First-principles data

double perovskite strontium nickel tungstate (space group I4/m, tetragonal) / DFT-r2SCAN / calculated band-gap energy: 2.73 eV [measured: band gap 3.3 eV (powder, UV-vis diffuse reflectance)]
MnNbS3 (space group R32) / HSE06+D3 / calculated band-gap energy: 0.75 eV
CuGeSeI (space group P3m1, trigonal) / DFT-HSE06 / calculated band-gap energy: 0.94 eV
intermetallic Ba₃Pt₅Ga₆ (space group P6̄2m, hexagonal) / DFT-r2SCAN / calculated band-gap energy: 0.00 eV
TlAuBr₃ (thallium gold bromide) (space group I4/mmm, tetragonal) / HSEsol / calculated band-gap energy: 0.69 eV
YCuTe₂ (yttrium copper telluride) (space group P3m1, trigonal) / DFT-HSE06 / calculated band-gap energy: 1.28 eV [measured: YCuTe2 (low-temperature trigonal, P-3m1): band gap 0.6 eV (ceramic)]
rubidium hexabromotitanate(IV) (space group Fm3̄m, cubic) / r²SCAN+rVV10 / calculated band-gap energy: 1.69 eV
V₅F₁₂ (vanadium fluoride) (space group P312, trigonal) / r²SCAN+U / calculated band-gap energy: 0.00 eV